Calculated properties

* WC-type vanadium monocarbide: r²SCAN density of states within about 0.2 eV of the Fermi energy 0.353 states/eV per atom, mean Fermi velocity ⟨vF⟩ 3.734 10⁵ m/s, spin polarization P close to the Fermi level 8.75 %, Voigt–Reuss–Hill shear modulus 161.0 GPa, Hill Young's modulus EH 407.2 GPa, stiffness matrix element C11 495.8 GPa; vs measured: VC (Fm-3m): shear modulus 163 GPa (polycrystal, 298 K), Young's modulus 430 GPa (polycrystal, ultrasonic)